Relaxed structures from a DFT study of P on Cd's site in CdTe (F-43m)

They can include metastable forms and reference structures, such as a clean host or a free molecule. Learned potentials proposed many of the starting structures, and made any amorphous part.

A periodic cell (Cd26PTe27, charge +1), relaxed in r2SCAN+rVV10:
54
Lattice="9.7754 0 -9.7754 0 9.7754 -9.7754 9.7754 9.7754 0" pbc="T T T"
Cd 16.283 16.301 -19.501
Te 11.227 11.276 -18.108
Te 14.623 14.601 -17.929
Te 17.852 17.983 -17.826
Cd 9.746 6.512 -16.259
Cd 16.271 13.018 -16.282
Te 11.377 8.144 -14.654
Te 14.652 11.345 -14.674
Te 11.396 14.605 -14.702
Te 14.659 17.852 -14.67
Te 8.131 11.405 -14.621
Te 17.908 14.609 -14.634
Cd 13.045 13.022 -13.056
Cd 6.534 6.506 -13.015
Cd 9.785 9.794 -13.003
Cd 9.825 16.305 -13.04
Te 11.506 17.979 -11.468
Te 11.401 4.93 -11.407
Te 8.138 8.151 -11.41
Te 14.671 8.151 -11.372
Te 4.935 11.403 -11.423
Te 11.407 11.422 -11.403
Te 14.693 14.609 -11.415
Te 8.176 14.717 -11.374
Te 18.062 11.341 -11.255
Cd 3.294 6.508 -9.8
Cd 9.776 6.572 -9.774
Cd 6.548 9.797 -9.761
Cd 13.01 9.788 -9.783
Cd 9.777 13.044 -9.77
P 9.749 19.445 -9.799
Cd 6.504 3.272 -9.681
Te 4.897 8.145 -8.171
Te 11.381 14.71 -8.168
Te 8.147 4.929 -8.146
Te 11.413 8.148 -8.138
Te 8.153 11.418 -8.137
Te 14.62 11.405 -8.132
Cd 3.218 9.722 -6.555
Cd 9.684 3.247 -6.525
Cd 3.237 3.327 -6.537
Cd 13.015 6.489 -6.536
Cd 6.506 6.555 -6.487
Cd 9.776 9.786 -6.529
Cd 6.436 0.062 -6.436
Te 4.889 4.897 -4.886
Te 8.175 8.151 -4.876
Te 11.42 11.407 -4.922
Cd 3.342 0.056 -3.338
Cd 0.084 3.269 -3.266
Cd 3.288 6.556 -3.269
Cd 6.548 3.336 -3.232
Cd 6.554 9.754 -3.218
Cd 3.257 3.252 -0.104

A periodic cell (Cd26PTe27, charge -1), relaxed in r2SCAN+rVV10:
54
Lattice="9.7754 0 -9.7754 0 9.7754 -9.7754 9.7754 9.7754 0" pbc="T T T"
Te 11.285 11.113 -18.059
Te 14.559 14.569 -17.997
Te 17.79 17.941 -17.707
Cd 9.764 6.565 -16.252
Cd 16.232 13.061 -16.292
Te 11.325 14.563 -14.764
Te 8.092 11.425 -14.654
Te 17.883 14.654 -14.668
Te 14.584 17.891 -14.724
Te 11.411 8.16 -14.626
Te 14.685 11.359 -14.642
Cd 13.034 13.057 -13.091
Cd 16.251 16.318 -13.07
Cd 9.88 16.353 -13.051
Cd 13.058 6.564 -12.984
Cd 9.758 9.815 -13.036
Cd 16.43 9.94 -12.89
Cd 19.34 12.992 -12.941
Te 11.354 4.889 -11.457
Te 11.647 17.933 -11.52
Te 8.122 8.148 -11.429
Te 14.693 8.198 -11.386
Te 4.911 11.435 -11.446
Te 11.387 11.444 -11.415
Te 14.667 14.64 -11.438
Te 8.174 14.781 -11.376
Te 18.166 11.238 -11.157
Cd 16.382 12.98 -9.971
Cd 3.322 6.548 -9.772
Cd 9.765 6.528 -9.786
Cd 6.525 9.813 -9.786
Cd 13.032 9.827 -9.773
Cd 9.773 13.097 -9.773
Cd 16.262 6.579 -9.682
P 0.506 8.917 -9.293
Te 8.102 4.883 -8.194
Te 11.379 8.173 -8.166
Te 8.139 11.444 -8.152
Te 14.631 11.519 -8.195
Te 11.385 14.749 -8.163
Te 4.942 8.154 -8.13
Cd 9.697 3.144 -6.67
Cd 12.97 6.463 -6.574
Cd 3.231 3.356 -6.54
Cd 6.585 6.559 -6.482
Cd 3.259 9.776 -6.524
Cd 9.781 9.827 -6.503
Cd 16.129 9.878 -6.492
Te 4.893 4.935 -4.883
Te 11.353 11.526 -4.904
Te 8.172 8.197 -4.84
Cd 3.289 0.124 -3.403
Cd 6.556 3.373 -3.225
Cd 3.109 3.161 -0.082

A periodic cell (Cd26PTe27, net moment 1 μB), relaxed in r2SCAN+rVV10:
54
Lattice="9.7754 0 -9.7754 0 9.7754 -9.7754 9.7754 9.7754 0" pbc="T T T"
Cd 12.959 12.967 -19.466
Cd 16.252 16.294 -19.494
Te 11.221 11.229 -18.113
Te 14.638 14.608 -17.899
Te 17.797 17.96 -17.825
Cd 12.953 9.861 -16.376
Cd 9.866 12.965 -16.37
Cd 16.299 13.033 -16.253
Cd 13.045 16.287 -16.282
Cd 9.754 6.559 -16.248
Te 11.401 8.189 -14.659
Te 14.657 11.364 -14.67
Te 11.428 14.611 -14.688
Te 8.166 11.475 -14.633
Te 17.952 14.62 -14.613
Te 14.693 17.884 -14.637
Cd 9.847 16.296 -13.059
Cd 6.559 6.503 -12.997
Cd 13.03 6.569 -13.028
Cd 9.768 9.816 -13.025
Cd 13.072 13.033 -13.029
Te 11.516 17.954 -11.51
Te 11.44 4.907 -11.363
Te 8.155 8.165 -11.393
Te 14.662 8.159 -11.372
Te 11.406 11.431 -11.393
Te 4.923 11.472 -11.384
Te 14.717 14.62 -11.38
Te 8.178 14.744 -11.372
Te 17.994 11.313 -11.316
Cd 9.781 6.548 -9.768
Cd 3.315 6.551 -9.792
Cd 6.526 9.817 -9.774
Cd 13.022 9.806 -9.761
Cd 9.782 13.077 -9.763
Cd 6.559 3.268 -9.68
Te 11.392 14.74 -8.158
Te 8.189 4.908 -8.104
Te 11.422 8.148 -8.127
Te 4.897 8.185 -8.143
Te 8.162 11.426 -8.135
Te 14.637 11.427 -8.114
Cd 3.242 3.345 -6.523
Cd 6.526 6.567 -6.511
Cd 9.788 9.797 -6.515
Cd 6.467 0.098 -6.399
Te 4.89 4.931 -4.881
Te 8.179 8.155 -4.872
Te 11.437 11.417 -4.901
Cd 3.38 0.085 -3.297
Cd 0.09 3.258 -3.209
Cd 6.549 3.356 -3.227
Cd 6.529 9.769 -3.239
P 9.42 9.29 -0.343

A periodic cell (Cd63PTe64, charge -1), relaxed in r2SCAN+rVV10:
128
Lattice="-13.0339 0 13.0339 0 13.0339 13.0339 -13.0339 13.0339 0" pbc="T T T"
Cd -6.481 6.491 0.009
P -12.478 12.279 0.544
Cd -0.077 3.139 3.128
Cd -9.79 6.559 3.247
Cd -6.526 3.286 3.257
Cd -13.045 9.808 3.254
Cd -9.736 13.001 3.295
Te -4.884 4.903 4.896
Te -8.138 8.159 4.892
Te -11.399 11.388 4.91
Te -14.699 14.654 4.907
Cd -9.778 3.288 6.512
Cd -3.251 3.292 6.539
Cd -13.036 6.5 6.546
Cd -6.504 6.545 6.528
Cd -9.771 9.774 6.537
Cd -13.044 13.014 6.514
Cd -9.796 16.27 6.483
Cd -6.481 12.996 6.551
Te -14.685 11.39 8.139
Te -17.923 14.667 8.144
Te -11.42 14.657 8.144
Te -8.136 4.906 8.152
Te -11.402 8.142 8.163
Te -4.871 8.171 8.159
Te -8.142 11.393 8.176
Te -14.657 17.951 8.164
Cd -6.484 3.301 9.782
Cd -9.779 6.511 9.8
Cd -3.217 6.59 9.81
Cd -13.053 9.771 9.772
Cd -6.492 9.79 9.821
Cd -16.3 13.038 9.767
Cd -9.784 13.041 9.779
Cd -13.033 16.302 9.777
Te -11.456 4.869 11.36
Te -14.673 8.133 11.395
Te -8.141 8.139 11.424
Te -17.925 11.394 11.388
Te -11.418 11.403 11.4
Te -4.861 11.446 11.405
Te -21.149 14.665 11.374
Te -14.665 14.664 11.401
Te -8.154 14.665 11.407
Te -11.405 17.94 11.399
Te -17.893 17.958 11.414
Te -14.63 21.253 11.44
Cd -9.896 3.156 12.954
Cd -13.035 6.504 13.035
Cd -22.788 9.788 13.034
Cd -16.294 9.77 13.017
Cd -9.782 9.78 13.028
Cd -19.551 13.017 13.027
Cd -13.036 13.04 13.033
Cd -6.513 13.038 13.047
Cd -16.286 16.303 13.036
Cd -9.778 16.307 13.026
Cd -13.025 19.572 13.042
Cd -3.259 9.835 13.081
Cd -19.605 19.492 13.068
Te -14.705 4.864 14.614
Te -24.465 14.446 14.619
Te -17.92 14.659 14.648
Te -4.905 14.736 14.623
Te -21.266 17.82 14.62
Te -17.943 21.155 14.642
Te -17.897 8.139 14.669
Te -11.409 8.144 14.658
Te -21.144 11.385 14.677
Te -14.668 11.403 14.651
Te -8.157 11.407 14.663
Te -11.407 14.673 14.661
Te -14.666 17.942 14.665
Te -8.16 17.939 14.671
Te -11.411 21.219 14.658
Te -14.775 24.445 14.838
Cd -16.262 6.506 16.292
Cd -9.806 6.463 16.267
Cd -6.543 9.732 16.267
Cd -19.516 9.772 16.303
Cd -13.037 9.781 16.286
Cd -16.286 13.044 16.287
Cd -9.773 13.051 16.296
Cd -3.404 13.1 16.338
Cd -19.581 16.269 16.271
Cd -13.041 16.308 16.292
Cd -16.306 19.574 16.304
Te -24.489 17.814 17.832
Te -14.64 8.138 17.928
Te -17.882 11.392 17.93
Te -11.406 11.409 17.915
Te -14.659 14.667 17.919
Te -8.143 14.678 17.928
Te -17.949 17.909 17.889
Te -11.4 17.942 17.912
Te -21.213 21.133 17.893
Te -14.648 21.152 17.937
Te -17.976 24.399 17.927
Te -21.138 14.63 17.96
Cd -9.802 9.733 19.53
Cd -16.33 16.288 19.533
Cd -26.031 19.492 19.499
Cd -19.566 19.534 19.536
Cd -16.292 22.789 19.517
Cd -16.238 9.79 19.581
Cd -13.02 13.039 19.563
Cd -6.524 13.028 19.552
Te -21.183 24.403 21.138
Te -14.658 11.445 21.218
Te -17.899 14.644 21.202
Te -11.448 14.742 21.171
Te -21.212 17.907 21.152
Te -14.703 17.915 21.17
Te -24.46 21.156 21.166
Te -17.95 21.185 21.152
Cd -9.73 13.116 22.677
Cd -19.57 16.283 22.772
Cd -22.796 19.572 22.799
Cd -16.327 19.565 22.779
Cd -19.58 22.794 22.812
Cd -26.014 22.873 22.826
Cd -16.178 13.183 22.928
Cd -13.229 16.226 22.88
Te -24.244 24.441 24.348
Te -17.934 17.908 24.402
Te -21.15 21.142 24.454
Te -14.45 14.494 24.654
Cd -16.226 16.219 25.88

A periodic cell (Cd63PTe64, net moment 1 μB), relaxed in r2SCAN+rVV10:
128
Lattice="-13.0339 0 13.0339 0 13.0339 13.0339 -13.0339 13.0339 0" pbc="T T T"
Cd -3.224 3.24 0.077
Cd -9.798 6.564 3.239
Cd -6.535 3.294 3.267
Cd -13.052 9.802 3.281
Cd -3.317 0.074 3.37
Te -4.891 4.903 4.893
Te -8.155 8.164 4.883
Te -11.408 11.431 4.876
Te -14.644 14.71 4.906
Cd -6.509 0.022 6.522
Cd -9.773 3.29 6.506
Cd -3.254 3.297 6.533
Cd -13.039 6.5 6.542
Cd -6.522 6.548 6.514
Cd -16.288 9.765 6.541
Cd -9.793 9.797 6.506
Cd -13.043 13.044 6.517
Cd -9.772 16.275 6.501
Te -8.142 4.901 8.143
Te -11.401 8.143 8.148
Te -8.152 11.404 8.143
Te -17.915 14.679 8.149
Te -4.883 8.155 8.151
Te -14.662 11.405 8.154
Te -11.407 14.662 8.152
Te -14.657 17.946 8.167
Cd -22.692 13.095 9.723
Cd -12.96 3.23 9.813
Cd -6.497 3.297 9.777
Cd -16.27 6.489 9.796
Cd -9.777 6.519 9.784
Cd -3.235 6.562 9.797
Cd -19.52 9.762 9.777
Cd -13.032 9.777 9.777
Cd -6.524 9.782 9.775
Cd -16.289 13.045 9.778
Cd -9.778 13.035 9.776
Cd -3.259 13.006 9.777
Cd -13.03 16.303 9.778
Cd -6.5 16.276 9.788
Te -11.378 4.876 11.438
Te -14.658 8.144 11.409
Te -8.144 8.143 11.411
Te -17.912 11.404 11.404
Te -11.403 11.399 11.408
Te -4.894 11.396 11.418
Te -21.155 14.707 11.421
Te -14.656 14.667 11.409
Te -8.153 14.659 11.412
Te -17.899 17.946 11.409
Te -11.407 17.932 11.413
Te -14.647 21.233 11.419
P -0.365 12.558 12.68
Cd -19.52 6.497 13.033
Cd -13.032 6.517 13.035
Cd -22.772 9.792 13.017
Cd -16.288 9.778 13.035
Cd -9.776 9.775 13.037
Cd -19.547 13.042 13.027
Cd -13.031 13.037 13.036
Cd -6.529 13.032 13.037
Cd -16.288 16.302 13.036
Cd -9.778 16.301 13.037
Cd -19.585 19.516 13.043
Cd -13.035 19.576 13.033
Cd -22.892 16.196 13.115
Cd -16.341 22.785 13.073
Te -24.62 14.469 14.474
Te -11.419 21.234 14.647
Te -14.627 4.877 14.692
Te -17.915 8.144 14.668
Te -11.398 8.136 14.669
Te -21.183 11.425 14.664
Te -14.657 11.4 14.666
Te -8.146 11.398 14.673
Te -17.912 14.663 14.662
Te -11.401 14.661 14.668
Te -4.916 14.663 14.684
Te -21.211 17.869 14.658
Te -14.654 17.93 14.661
Te -8.162 17.943 14.663
Te -17.955 21.131 14.684
Te -14.797 24.448 14.75
Cd -22.899 13.097 16.197
Cd -25.978 16.193 16.203
Cd -16.281 6.52 16.294
Cd -19.556 9.792 16.283
Cd -13.029 9.775 16.292
Cd -16.29 13.035 16.293
Cd -9.773 13.04 16.297
Cd -19.565 16.276 16.296
Cd -13.032 16.299 16.292
Cd -22.81 19.522 16.289
Cd -16.296 19.53 16.31
Cd -19.561 22.8 16.305
Te -14.655 8.145 17.926
Te -17.918 11.4 17.922
Te -11.396 11.397 17.925
Te -21.212 14.628 17.889
Te -14.654 14.657 17.921
Te -8.146 14.673 17.926
Te -24.441 17.869 17.888
Te -17.918 17.883 17.933
Te -11.405 17.94 17.909
Te -21.177 21.145 17.923
Te -14.665 21.165 17.934
Te -17.937 24.415 17.953
Cd -19.565 13.037 19.534
Cd -13.032 13.027 19.547
Cd -26.055 19.516 19.516
Cd -22.793 22.8 19.54
Cd -16.286 9.782 19.552
Cd -16.279 16.277 19.569
Cd -19.542 19.527 19.557
Te -24.415 21.131 21.145
Te -14.645 11.393 21.186
Te -17.915 14.64 21.185
Te -11.382 14.654 21.162
Te -21.166 17.882 21.18
Te -14.642 17.863 21.227
Te -17.901 21.137 21.193
Te -21.139 24.413 21.162
Cd -22.789 19.529 22.804
Cd -26.014 22.788 22.771
Te -24.338 24.442 24.32
Te -21.157 21.156 24.434
Te -14.62 14.571 24.493
Te -17.875 17.864 24.457

A periodic cell (Cd63PTe64, charge +1), relaxed in r2SCAN+rVV10:
128
Lattice="-13.0339 0 13.0339 0 13.0339 13.0339 -13.0339 13.0339 0" pbc="T T T"
Cd -3.266 3.247 0.075
Cd -9.802 12.979 3.233
Cd -3.325 0.035 3.329
Cd -0.075 3.249 3.261
Cd -6.545 3.285 3.276
Cd -9.781 6.546 3.254
Cd -3.274 6.543 3.274
Cd -13.039 9.775 3.268
Te -4.89 4.896 4.892
Te -8.148 8.161 4.888
Te -11.428 11.41 4.896
Te -14.68 14.66 4.923
Cd -9.767 3.286 6.497
Cd -3.268 3.289 6.544
Cd -6.515 6.534 6.52
Cd -16.287 9.75 6.537
Cd -9.776 9.782 6.521
Cd -19.549 13.027 6.519
Cd -13.038 13.035 6.549
Cd -6.517 13.036 6.518
Cd -9.776 16.266 6.513
Cd -13.024 19.528 6.502
Te -8.142 4.895 8.146
Te -11.415 8.149 8.139
Te -17.919 14.657 8.143
Te -4.882 8.161 8.153
Te -14.67 11.397 8.152
Te -8.149 11.412 8.152
Te -11.407 14.664 8.159
Te -14.66 17.938 8.164
Cd -9.705 0.036 9.707
Cd -12.968 3.248 9.779
Cd -6.486 3.286 9.763
Cd -16.28 6.494 9.787
Cd -9.762 6.543 9.76
Cd -3.245 6.551 9.789
Cd -19.531 9.75 9.782
Cd -13.033 9.777 9.778
Cd -6.518 9.782 9.778
Cd -16.29 13.037 9.778
Cd -9.783 13.031 9.786
Cd -3.232 12.977 9.801
Cd -13.038 16.295 9.786
Cd -6.513 16.266 9.774
Cd -9.768 19.526 9.77
Te -11.405 4.915 11.404
Te -14.671 8.149 11.4
Te -8.139 8.15 11.415
Te -17.916 11.397 11.398
Te -11.407 11.4 11.41
Te -4.894 11.411 11.43
Te -21.142 14.658 11.386
Te -14.659 14.657 11.408
Te -8.155 14.665 11.411
Te -17.904 17.937 11.407
Te -11.404 17.92 11.412
Te -14.644 21.21 11.425
Cd -9.77 3.246 12.957
Cd -13.035 6.55 13.034
Cd -22.8 9.774 13.03
Cd -16.291 9.778 13.038
Cd -9.775 9.778 13.035
Cd -3.269 9.774 13.04
Cd -19.518 13.034 13.031
Cd -13.032 13.031 13.037
Cd -6.546 13.037 13.042
Cd -16.282 16.295 13.029
Cd -9.781 16.292 13.045
Cd -19.566 19.528 13.043
Cd -13.031 19.544 13.038
P -13.033 26.042 13.037
Te -21.172 11.409 14.641
Te -24.533 14.6 14.567
Te -14.666 4.915 14.663
Te -17.93 8.149 14.654
Te -11.401 8.15 14.671
Te -14.659 11.4 14.662
Te -8.149 11.398 14.673
Te -17.908 14.663 14.661
Te -11.402 14.656 14.668
Te -4.922 14.66 14.687
Te -21.208 17.872 14.658
Te -14.657 17.92 14.665
Te -8.158 17.936 14.664
Te -17.919 21.166 14.669
Te -11.417 21.207 14.652
Te -14.674 24.505 14.675
Cd -9.789 6.493 16.279
Cd -19.547 9.782 16.295
Cd -13.034 9.779 16.296
Cd -16.283 13.031 16.287
Cd -9.773 13.035 16.297
Cd -19.555 16.266 16.292
Cd -13.024 16.292 16.289
Cd -16.299 19.526 16.302
Cd -19.569 22.783 16.288
Te -14.655 8.15 17.931
Te -17.915 11.412 17.921
Te -11.397 11.399 17.922
Te -21.212 14.633 17.89
Te -14.657 14.663 17.915
Te -8.145 14.658 17.931
Te -24.444 17.872 17.893
Te -17.926 17.891 17.927
Te -11.406 17.937 17.912
Te -21.186 21.141 17.916
Te -14.668 21.169 17.921
Te -17.935 24.396 17.936
Cd -13.026 13.038 19.525
Cd -22.815 22.782 19.534
Cd -16.29 9.783 19.553
Cd -16.293 16.265 19.555
Cd -19.551 19.526 19.551
Cd -13.046 19.529 19.567
Te -14.636 11.411 21.176
Te -17.887 14.632 21.214
Te -11.39 14.662 21.155
Te -21.176 17.892 21.176
Te -14.66 17.871 21.209
Te -17.916 21.142 21.186
Te -24.433 21.166 21.184
Te -21.166 24.395 21.167
Cd -13.026 9.775 22.802
Te -17.893 17.871 24.442
Te -21.181 21.168 24.434
Te -24.426 24.507 24.428
Te -14.568 14.592 24.542
Cd -19.535 19.527 26.057

A periodic cell (Cd63PTe64, charge -1), relaxed in r2SCAN+rVV10:
128
Lattice="-13.0339 0 13.0339 0 13.0339 13.0339 -13.0339 13.0339 0" pbc="T T T"
Cd -6.481 6.482 0.007
P -12.49 12.327 0.53
Cd -0.075 3.144 3.131
Cd -9.788 6.553 3.249
Cd -6.523 3.281 3.255
Cd -13.041 9.81 3.253
Cd -9.738 13.012 3.293
Te -4.887 4.901 4.895
Te -8.138 8.153 4.894
Te -11.393 11.396 4.911
Te -14.696 14.655 4.901
Cd -9.78 3.283 6.516
Cd -3.25 3.287 6.533
Cd -13.037 6.489 6.547
Cd -6.504 6.537 6.529
Cd -9.77 9.772 6.539
Cd -13.043 13.021 6.509
Cd -9.795 16.268 6.481
Cd -6.476 13.005 6.556
Te -8.137 4.903 8.148
Te -14.682 11.397 8.137
Te -17.928 14.676 8.138
Te -11.418 14.66 8.142
Te -11.402 8.133 8.16
Te -4.875 8.167 8.159
Te -8.136 11.393 8.173
Te -14.662 17.951 8.164
Cd -9.739 0.086 9.65
Cd -6.491 3.294 9.782
Cd -9.78 6.502 9.801
Cd -3.218 6.588 9.809
Cd -13.051 9.767 9.77
Cd -6.488 9.791 9.82
Cd -16.302 13.04 9.764
Cd -9.778 13.042 9.775
Cd -13.032 16.303 9.774
Te -11.458 4.861 11.359
Te -14.672 8.123 11.396
Te -8.14 8.137 11.417
Te -17.928 11.398 11.388
Te -11.413 11.403 11.398
Te -4.859 11.453 11.397
Te -21.156 14.666 11.376
Te -14.666 14.666 11.397
Te -8.15 14.666 11.406
Te -11.406 17.936 11.402
Te -17.897 17.956 11.405
Te -14.633 21.253 11.435
Cd -9.894 3.16 12.955
Cd -13.035 6.488 13.034
Cd -22.79 9.79 13.035
Cd -16.295 9.767 13.019
Cd -9.78 9.775 13.03
Cd -19.557 13.022 13.028
Cd -13.032 13.042 13.035
Cd -6.503 13.041 13.044
Cd -16.288 16.304 13.034
Cd -9.773 16.307 13.028
Cd -13.026 19.571 13.041
Cd -3.264 9.836 13.069
Cd -19.602 19.491 13.065
Te -14.705 4.854 14.61
Te -24.453 14.473 14.633
Te -4.9 14.741 14.618
Te -21.268 17.821 14.62
Te -17.942 21.155 14.641
Te -17.899 8.128 14.669
Te -11.415 8.136 14.654
Te -21.148 11.392 14.68
Te -14.667 11.404 14.656
Te -8.156 11.412 14.66
Te -17.921 14.663 14.65
Te -11.405 14.678 14.665
Te -14.664 17.937 14.664
Te -8.159 17.94 14.671
Te -11.406 21.208 14.661
Te -14.775 24.448 14.818
Cd -16.259 6.496 16.291
Cd -9.809 6.457 16.266
Cd -6.544 9.74 16.271
Cd -19.517 9.769 16.303
Cd -13.035 9.776 16.289
Cd -16.288 13.046 16.293
Cd -9.772 13.05 16.298
Cd -3.397 13.105 16.329
Cd -19.584 16.27 16.272
Cd -13.038 16.309 16.297
Cd -16.301 19.569 16.304
Te -24.487 17.813 17.832
Te -14.646 8.137 17.931
Te -17.884 11.393 17.937
Te -11.408 11.414 17.917
Te -14.658 14.669 17.923
Te -8.145 14.681 17.927
Te -17.947 17.907 17.889
Te -11.398 17.941 17.914
Te -21.218 21.134 17.89
Te -14.642 21.149 17.939
Te -17.975 24.411 17.928
Te -21.139 14.634 17.96
Cd -9.799 9.742 19.53
Cd -16.325 16.286 19.538
Cd -26.032 19.491 19.503
Cd -19.568 19.529 19.535
Cd -16.292 22.791 19.518
Cd -16.238 9.791 19.588
Cd -13.022 13.041 19.572
Cd -6.526 13.033 19.551
Te -21.183 24.414 21.139
Te -14.665 11.455 21.221
Te -17.893 14.646 21.208
Te -11.451 14.745 21.175
Te -21.215 17.905 21.154
Te -14.695 17.907 21.174
Te -24.462 21.159 21.169
Te -17.95 21.183 21.154
Cd -12.992 9.843 22.82
Cd -19.566 16.283 22.776
Cd -22.797 19.567 22.803
Cd -16.324 19.551 22.783
Cd -19.581 22.795 22.81
Cd -16.177 13.188 22.928
Cd -13.231 16.215 22.889
Te -24.262 24.443 24.346
Te -17.93 17.901 24.41
Te -21.148 21.139 24.458
Te -14.454 14.48 24.649
Cd -16.216 16.21 25.876

A periodic cell (Cd63PTe64, net moment 1 μB), relaxed in r2SCAN+rVV10:
128
Lattice="-13.0339 0 13.0339 0 13.0339 13.0339 -13.0339 13.0339 0" pbc="T T T"
Cd -3.237 3.254 0.07
Cd -9.789 6.556 3.248
Cd -3.292 0.06 3.342
Cd -6.538 3.285 3.263
Cd -13.027 9.794 3.283
Te -4.891 4.901 4.889
Te -8.146 8.163 4.885
Te -11.396 11.429 4.891
Te -14.643 14.707 4.903
Cd -9.777 3.281 6.504
Cd -3.257 3.283 6.532
Cd -6.521 6.528 6.514
Cd -16.279 9.75 6.536
Cd -9.792 9.775 6.516
Cd -19.546 13.036 6.518
Cd -13.044 13.034 6.523
Cd -6.54 13.012 6.493
Cd -9.761 16.276 6.518
Cd -13.03 19.506 6.479
Te -8.146 4.9 8.143
Te -11.411 8.136 8.148
Te -4.889 8.159 8.145
Te -17.921 14.673 8.146
Te -14.662 11.404 8.157
Te -8.16 11.403 8.152
Te -11.407 14.669 8.153
Te -14.663 17.941 8.162
Cd -3.283 13.001 9.746
Cd -22.723 13.085 9.743
Cd -12.967 3.249 9.804
Cd -6.501 3.282 9.775
Cd -16.27 6.489 9.793
Cd -9.777 6.512 9.783
Cd -3.239 6.559 9.791
Cd -19.529 9.747 9.786
Cd -13.025 9.772 9.778
Cd -6.525 9.773 9.778
Cd -16.291 13.043 9.777
Cd -9.78 13.037 9.782
Cd -13.03 16.299 9.779
Cd -6.505 16.27 9.784
Cd -9.759 19.537 9.777
Te -11.375 4.882 11.439
Te -14.656 8.145 11.408
Te -8.15 8.144 11.411
Te -17.911 11.402 11.404
Te -11.401 11.404 11.415
Te -4.893 11.399 11.414
Te -21.162 14.706 11.423
Te -14.659 14.671 11.408
Te -8.149 14.668 11.418
Te -17.902 17.94 11.4
Te -11.405 17.932 11.411
Te -14.649 21.227 11.417
P -0.37 12.65 12.67
Cd -13.035 6.507 13.033
Cd -22.776 9.787 13.042
Cd -16.286 9.773 13.04
Cd -9.775 9.766 13.046
Cd -19.544 13.033 13.024
Cd -13.031 13.036 13.036
Cd -6.521 13.026 13.038
Cd -16.29 16.296 13.037
Cd -9.779 16.3 13.041
Cd -19.587 19.504 13.031
Cd -13.037 19.566 13.03
Cd -22.88 16.203 13.123
Cd -16.335 22.781 13.066
Te -24.591 14.483 14.504
Te -14.629 4.882 14.693
Te -17.915 8.14 14.659
Te -11.399 8.134 14.669
Te -21.174 11.428 14.671
Te -14.653 11.405 14.667
Te -8.144 11.401 14.673
Te -17.913 14.665 14.662
Te -11.4 14.667 14.669
Te -4.909 14.668 14.682
Te -21.201 17.879 14.671
Te -14.655 17.93 14.661
Te -8.159 17.948 14.664
Te -17.953 21.131 14.672
Te -11.417 21.219 14.651
Te -14.738 24.435 14.711
Cd -22.877 13.094 16.222
Cd -25.974 16.2 16.216
Cd -16.284 6.512 16.291
Cd -19.546 9.779 16.28
Cd -13.022 9.767 16.292
Cd -16.285 13.035 16.289
Cd -9.769 13.034 16.298
Cd -19.547 16.277 16.306
Cd -13.028 16.299 16.29
Cd -22.803 19.531 16.299
Cd -16.289 19.537 16.305
Cd -19.549 22.791 16.293
Te -14.655 8.143 17.919
Te -17.909 11.404 17.914
Te -11.394 11.4 17.924
Te -21.2 14.644 17.9
Te -14.65 14.666 17.919
Te -8.146 14.672 17.926
Te -24.43 17.877 17.898
Te -17.909 17.908 17.934
Te -11.405 17.944 17.911
Te -21.174 21.164 17.927
Te -14.655 21.171 17.928
Te -17.923 24.413 17.942
Cd -16.283 9.771 19.549
Cd -13.028 13.026 19.546
Cd -16.284 16.27 19.562
Cd -19.545 19.532 19.557
Cd -13.047 19.528 19.571
Cd -22.807 22.79 19.553
Te -14.643 11.395 21.18
Te -17.94 14.642 21.162
Te -11.388 14.663 21.166
Te -21.166 17.906 21.19
Te -14.643 17.882 21.206
Te -24.427 21.132 21.152
Te -17.904 21.146 21.194
Te -21.156 24.413 21.176
Cd -26.021 22.783 22.779
Te -14.682 14.634 24.429
Te -21.169 21.168 24.445
Te -24.378 24.434 24.376
Te -17.895 17.887 24.454
Cd -19.526 19.529 26.059

A periodic cell (Cd26PTe27, charge -1), relaxed in r2SCAN+rVV10:
54
Lattice="9.7754 0 -9.7754 0 9.7754 -9.7754 9.7754 9.7754 0" pbc="T T T"
Cd 16.402 16.417 -19.399
Te 11.306 11.416 -18.111
Te 18.127 18.17 -18.131
Te 14.69 14.693 -17.929
Cd 12.925 9.782 -16.401
Cd 19.377 16.412 -16.401
Cd 16.36 19.324 -16.36
Cd 16.268 13.044 -16.271
Cd 13.028 16.279 -16.275
Te 11.361 8.139 -14.712
Te 14.648 11.321 -14.711
Te 8.057 11.351 -14.672
Te 11.373 14.548 -14.75
Te 17.917 14.688 -14.691
Te 14.641 17.91 -14.65
Cd 9.768 9.799 -13.062
Cd 13.039 12.996 -13.079
Cd 9.763 3.336 -13.003
Cd 13.049 6.619 -13.04
Cd 3.23 9.758 -12.963
Cd 6.513 13.05 -13.005
Cd 9.815 16.204 -13.039
Cd 16.273 16.284 -13.036
Cd 16.359 9.845 -12.942
Te 11.585 17.683 -11.461
Te 11.423 4.962 -11.415
Te 8.131 8.148 -11.414
Te 14.708 8.16 -11.369
Te 4.872 11.414 -11.389
Te 11.399 11.392 -11.404
Te 14.699 14.56 -11.422
Te 8.121 14.671 -11.369
Te 17.942 11.551 -11.314
Cd 13.035 3.325 -9.779
Cd 9.766 6.55 -9.765
Cd 6.509 9.793 -9.772
Cd 13.057 9.804 -9.759
Cd 9.785 13.055 -9.77
Cd 13.096 16.131 -9.72
Cd 6.442 3.244 -9.636
Te 4.877 8.123 -8.157
Te 8.111 4.934 -8.117
Te 11.403 8.153 -8.129
Te 8.142 11.402 -8.134
Te 11.368 14.643 -8.071
Te 14.642 11.353 -8.027
Cd 9.662 3.172 -6.556
Cd 9.781 9.8 -6.486
Cd 3.219 3.245 -6.441
Cd 6.511 6.585 -6.449
Te 4.876 4.904 -4.861
Te 8.181 8.152 -4.815
Te 11.376 11.394 -4.804
P 0.605 0.489 -0.741
